lead tin oxide (PbSn$_{2}$O$_{3}$) (space group No. 129), ε_[001] = +1.5%, uniaxial; DFT (LDA); mean atomic volume 17.7 A^3/atom
Hf$_{3}$S$_{5}$Se$_{3}$Zr (space group No. 8), +1% (100) biaxial strain; rev-vdW-DF2; hole effective mass m$_{h}$* harmonically averaged over directions 0.419 m_0
In$_{2}$NP (space group No. 160), -1% (0001) biaxial strain; DFT (PBE); strain along the (0001) plane normal 0.586 %
CN$_{2}$Zr$_{3}$ (space group No. 12), C2/m-ordered, unlike-pair fraction 50%; vdW-DF-cx; formation enthalpy -1.87 eV/atom
AsBiLi$_{2}$O$_{6}$ (space group No. 146); DFT (PBEsol); mean atomic volume 11.0 A^3/atom
GeBiSbTe4 (space group R3m); rev-vdW-DF2; mean atomic volume 31.8 A^3/atom
indium gallium aluminum nitride (In$_{2}$GaAlN$_{4}$) (space group No. 6), +2% (010) biaxial strain; DFT (PBE); maximum first-shell N–neighbour separation r$_{max}$ 2.232 angstrom; strain along the (010) plane normal -1.264 %
RbLi2Sb (space group Fm-3m); DFT (r2SCAN) (remark: doubtful); calculated min. direct gap 1.982 eV
magnesium germanium nitride (space group No. 160); DFT (PBE); mean atomic volume 12.3 A^3/atom
aluminum gallium nitride (AlGaN$_{2}$) (space group No. 166); LAK; mean atomic volume 8.9 A^3/atom
titanium dioxide (space group No. 180); AM05; calculated min. direct gap 3.499 eV [experimental value: TiO2 (anatase, I41/amd): smallest direct gap = 3.5 eV]
B20 ruthenium monosilicide; DFT (r2SCAN); calculated energy band gap 0.29 eV [experimental value: band gap = 0.31 eV (activated resistivity)]
Ge$_{4}$PbSi$_{3}$ (space group No. 6); hybrid DFT (HSE06) (remark: doubtful: the step to a band edge, which was taken from another method's bands, may not hold here); calculated energy band gap 0.00 eV
Cu2InAlO4 (space group P-3m1); DFT (PBE) (remark: without LO-TO splitting); top zone-centre optical mode 719 1/cm
Ni2AsBr (space group P-6m2), at 10 GPa; DFT (PBE); mean density of states in a window of roughly ±0.2 eV centred on E$_{F}$ 0.542 states/eV per atom; average v$_{F}$ 4.232 10⁵ m/s
CHfNZr (space group No. 123), pressure: 3 GPa; DFT (PBEsol); mean atomic volume 11.9 A^3/atom
rock-salt lithium bromide (space group No. 225), +3.6% shear, axes [001] and [110]; DFT (PBE); lowest optical phonon frequency at Γ (imaginary shown as negative) 138.6 1/cm; relative permittivity ε$_{r}$ (electronic contribution, averaged over directions) 3.416; static refractive index n(0) averaged over directions 1.848 [experimental value: unstrained LiBr (Fm-3m): electronic permittivity = 3.16; unstrained LiBr (cubic, Fm-3m): refractive index = 1.784 (at 589 nm)]
MgGd2PtO6 (space group P21/c); PBE+U; largest atomic spin magnetic moment 6.840 μ_B
W3MoS7Se (space group P3m1); PBE+D3(BJ); mean atomic volume 17.7 A^3/atom
iron diboride (space group No. 62), +1% (010) biaxial strain; PET-OMat-S+D3(BJ) (machine-learned potential); mean atomic volume 7.2 A^3/atom [experimental value: unstrained FeB2 (P6/mmm): volume = 8.12 Å³/atom (diffraction)]
scandium aluminate (space group No. 15), pressure: 4 GPa; DFT (r2SCAN); mean atomic volume 9.2 A^3/atom [experimental value: ScAlO3 (Pnma) at ambient pressure: volume = 9.30 Å³/atom (293 K, diffraction)]
CuTlO2 (space group R-3m); DFT (PBEsol); mean density of states in a window of roughly ±0.2 eV centred on E$_{F}$ 0.573 states/eV per atom; average v$_{F}$ 2.509 10⁵ m/s
lanthanum arsenate (space group No. 141); GW (G0W0@PBE); calculated min. direct gap 6.660 eV
Ge4Sb2BrI (space group Cm); PET-MAD-S 1.6 (machine-learned potential); G$_{Hill}$ 17.05 GPa; E$_{VRH}$ 43.34 GPa